GaAlO3 in Pmn2_1, #31 was studied in DD-PBE0, where its calculated smallest direct gap equals 6.427 eV. In the lab, GaAlO3 (alloy, R-3c) shows a band gap of 6.45 eV (film, XPS energy-loss onset).